Compound  Space group  Case  Method  Remark  Result  lab value
Ta2NbMoC3  R3m  -  DFT-PBEsol  -  DOS near EF (about ±0.4 eV) 0.430 states/eV per atom  -
orthorhombic FeNi2Pt4  Immm, orthorhombic  -  MS-PBEl  doubtful: it includes the strain energy of another functional's geometry  E_f -0.2 eV per atom  -
Ge2SnF8  C2/m  -  DFT (LDA)  -  computed band-gap energy 3.1 eV  -
tetragonal Mg4Sc5Au  P4/mmm, tetragonal  neutral Mg vacancy defect (VMg) (8-fold site), 40-atom cell  DFT (r2SCAN)  -  DOS near EF (about ±0.4 eV) 0.987 states/eV per atom  -
rhombohedral Sc4Zn3Al  R-3m, rhombohedral  -  hybrid DFT (HSE06)  -  DOS near EF (about ±0.2 eV) 0.509 states/eV per atom  -
rhombohedral Be2Zn3Se5  R3m, rhombohedral  (11-20) facet, 5.8 Å film  DFT-PBEsol  -  IP 5.8 eV  -
Ba3In2O6  I4/mmm  -  r2SCANh  -  computed band-gap energy 2.0 eV  band gap 2.8 eV (tetragonal, powder)
tetragonal Mg2LaPt2  P4/mmm, tetragonal  neutral Pt antisite on the La site (PtLa), 30-atom cell, from the pure elements  DFT-PBEsol  -  defect formation energy 2.8 eV  -